r2SCAN gives MnPaH₆ (space group R3̄m) a ΔEf of -0.26 eV per atom.
r2SCAN predicts that VGaCa₂O₆ (space group P2₁/c) has a mean Bader basin volume V_Bader of Ca of 11.1 Å^3, a mean Bader basin volume V_Bader of Ga of 6.7 Å^3, a mean Bader basin volume V_Bader of V of 6.1 Å^3 and a mean Bader basin volume V_Bader of O of 12.0 Å^3.
r2SCAN+rVV10 predicts that BiSr₂Ba₂SbO (space group I4mm) has an electron density-of-states effective mass of 0.27 mₑ, a NC (300 K) of 3.6e+18 cm^-3, a gap to the next-higher conduction band of 0.99 eV, an effective hole mass of 0.30 mₑ, a valence band DOS mass of 0.86 mₑ and an effective DOS Nv (T = 300 K) of 2e+19 cm^-3.
r2SCAN predicts that NiCaSi (space group P4/nmm) has a shortest Ni–Si distance of 2.33 Å and a shortest Ca–Ni distance of 2.96 Å.
r2SCAN gives Hf3O3N2 (space group Cm) a mean Bader basin volume V_Bader of Hf of 10.8 Å^3, a mean Bader basin volume V_Bader of O of 15.4 Å^3 and a mean Bader basin volume V_Bader of N of 16.6 Å^3.
r2SCAN predicts that Ru₄Sr₄O₁₁ (space group Pm) has a n(Ru 4d) per atom summed over filled states of 6.1, a ruthenium 4d band centre (filled states only, Fermi level at zero) of -3.75 eV, a n(O 2p) per atom summed over filled states of 5.0 and an oxygen 2p band centre (filled states only, Fermi level at zero) of -4.57 eV.
r2SCAN predicts that Ni₂ZrSi₂ (space group P4/nmm) has a ρλ figure of merit along the worst transport axis of 28.9 ×10⁻¹⁶ Ω m².
r2SCAN predicts that InZnAg (space group P4/nmm) has a L* of 93, an a* of -1, a CIELAB b* of 1 and a C* of 2.
r2SCAN+rVV10 predicts that Bi₅S₇ (space group C2/m) has a mean Bader basin volume V_Bader of Bi of 23.0 Å^3 and a mean Bader basin volume V_Bader of S of 27.6 Å^3.
r2SCAN gives Ga₂ZnMgLa (space group I4̄m2) a La-5d N(EF) per eV per La atom of 0.55, a La-4f N(EF) per eV per La atom of 0.066, a Zn-3d N(EF) per eV per Zn atom of 0.008, a Ga-4s N(EF) per eV per Ga atom of 0.015 and a Ga-4p N(EF) per eV per Ga atom of 0.29.
r2SCAN gives GaZrNi₂ (space group P6₃/mmc) a theoretical energy band gap of 0.00 eV. Experiment gives GaZrNi2 (Fm-3m) a band gap of 0 eV (a metal, no gap).
r2SCAN+rVV10 shifted to the HSE06 gap gives C13H8Cl2O (space group C2/c) a static refractive index n(0) of 1.86, an ε_inf of 3.47, a n(589 nm) of 1.93, a Δn (long-wavelength limit) of 0.459, a birefringence (λ = 589 nm) of 0.538 and a νd of 16.
r2SCAN gives Co₃Mo₃N (space group Fd3̄m) a m(Mo) of 0.14 μB.
r2SCAN gives In₂Ni₄GdLa (space group Pmm2) a net spin moment of 0.89 Bohr magnetons per atom.
r2SCAN+U predicts that VHfSr₂O₆ (space group C2/m) has an elastic constant C44 of 82.9 GPa, an elastic constant C55 of 87.2 GPa, an elastic constant C66 of 77.4 GPa, an elastic constant C15 of 16.2 GPa, an elastic constant C25 of -6.6 GPa and an elastic constant C35 of -17.1 GPa.
r2SCAN+rVV10 shifted to the HSE06 gap predicts that C₉H₁₂INO₃ (space group P2₁) has a static refractive index n(0) of 1.76, an ε_inf of 3.09, a n(589 nm) of 1.80, a Δn (long-wavelength limit) of 0.055, a birefringence (λ = 589 nm) of 0.065 and a νd of 26.
r2SCAN predicts that Rh₂Si (space group Pnma) has a ⟨q_Bader⟩(Rh) of -0.50 e and a ⟨q_Bader⟩(Si) of 0.99 e.
r2SCAN gives InCo₈ (space group I4/mmm) a m(In) of -0.05 μB.
r2SCAN gives Rh₄RuLa₂B₄ (space group Fmmm) an imaginary part of the interband dielectric function at 0.5 eV of 22, an imaginary part of the interband dielectric function at 0.75 eV of 30, an imaginary part of the interband dielectric function at 1 eV of 38, an imaginary part of the interband dielectric function at 1.25 eV of 36, an imaginary part of the interband dielectric function at 1.5 eV of 21 and an imaginary part of the interband dielectric function at 2 eV of 26.
r2SCAN+rVV10 shifted to the HSE06 gap gives C10H8Br2CdI2N2 (space group P21/c) a refractive index for 589 nm light polarised at an angle of 27° to the a-axis of 1.76, a real part of the refractive index for E ∥ b at 589 nm of 1.99 and a RI at 589 nm (25° from the c axis) of 2.08.
r2SCAN predicts that TlInCr2O8 (space group P-3m1) has a shortest Cr–O distance of 1.60 Å, a shortest In–O distance of 2.13 Å and a shortest Tl–O distance of 2.94 Å.
r2SCAN+rVV10 predicts that Sr₃Se₂S (space group P3̄m1) has a compression modulus of 49 GPa.
r2SCAN+rVV10 gives C₂₄H₄₆Cl₂P₂Pd (space group P1̄) a ⟨q_Bader⟩(Pd) of 0.33 e, a ⟨q_Bader⟩(C) of -0.14 e, a ⟨q_Bader⟩(P) of 1.79 e, a ⟨q_Bader⟩(H) of 0.01 e and a ⟨q_Bader⟩(Cl) of -0.57 e.
r2SCAN predicts that Ga₂CuZr₂ (space group C2/m) has a shortest Cu–Ga distance of 2.37 Å and a shortest Zr–Ga distance of 2.76 Å.
r2SCAN predicts that Au₃Ca₅ (space group I4/mcm) has a Ca-3d N(EF) per eV per Ca atom of 0.47 and an Au-5d N(EF) per eV per Au atom of 0.038.
r2SCAN gives SnAlTi₆ (space group P6̄m2) a ΔEf of -0.30 eV per atom.
r2SCAN+rVV10 shifted to the HSE06 gap predicts that C₇H₁₁N₃O₂S (space group P1̄) has a refractive index n for 589 nm light polarised nearly perpendicular to (010) of 1.56, a RI at 589 nm (38° from the c axis) of 1.86 and a refractive index for 589 nm light polarised at an angle of 21° to the a-axis of 1.91.
r2SCAN predicts that Sc₆BiSe₃S₂ (space group C2/m) has an average volume per atom of 20.6 A^3/atom.
r2SCAN+U+rVV10 gives Fe₂BaCsBr₈ (space group P1) a net spin moment of 0.00 Bohr magnetons per atom.
r2SCAN predicts that AuPt₃Ca₄ (space group Pmm2) has an unscreened plasma frequency of 3.77 eV, a root mean square (RMS) electron velocity on the Fermi surface of 6.83 ×10⁵ m/s, a ρ0 × λ of 25.1 ×10⁻¹⁶ Ω m², a plasma frequency along the direction where it is lowest of 2.74 eV, a ħω_p (max) of 4.56 eV and a resistivity–mean free path product along the best axis of 18.9 ×10⁻¹⁶ Ω m².
r2SCAN+rVV10 predicts that AgRaBr₃ (space group C2/m) has an electron effective mass at 19° from [101̄] of 0.29 mₑ, an effective electron mass in the b direction of 0.34 mₑ and an electron effective mass at 32° from [101] of 0.35 mₑ.
r2SCAN+U predicts that MnVO₅P (space group P1̄) has a n(O 2p) per atom summed over filled states of 5.1 and an occupied O 2p band center relative to the valence band maximum of -4.64 eV.